In3Mg3Y2 [Pmmm] / r2SCAN / formation energy: -0.43 eV per atom
Cs2BaTe2O6(01-18) [R-3m] / r2SCAN / surface energy: 0.22 J/m²
Nb2O5 [Cmmm] / MPB, on r2SCAN with the gap of HSE06 / shortest wavelength at which a waveguide's dispersion is anomalous: 766 nm
Cd2SeS [P3m1] / r2SCAN / bulk modulus: 55 GPa
Ru3YB2(21-31) [P6/mmm] / r2SCAN / work function: 3.98 eV
VCdO3Cl(100) [Pnma] / r2SCAN / surface energy: 0.27 J/m²
SrCa2Ag [Cmcm] / r2SCAN / root-mean-square Fermi velocity: 4.17 10⁵ m/s / plasma frequency along a: 3.23 eV / plasma frequency along b: 3.03 eV / plasma frequency along c: 3.52 eV
Ti4WIr3 [I4/mmm], (104) surface / r2SCAN / surface energy: 2.74 J/m²
natroxalate (Na2C2O4) / r2SCAN+rVV10 / volume: 11.3 Å³ per atom [expt.: volume 11.71 Å³/atom (140 K, diffraction)]
Li2S2 [P4_2/mnm] / HSE06 / calculated band gap: 2.84 eV
MgCa3Se4 [P4/mmm] / HSEsol, of the electrons alone, at long wavelengths / birefringence: 0.007 / refractive index: 2.315
AlCr3C2 [P6_3/mmc] / r2SCAN / largest atomic moment: 1.80 μB / magnetisation: 0.42 T / size of the spin polarisation at Fermi level: 8 % / lead of parallel spins over the best other order: -30 meV per magnetic atom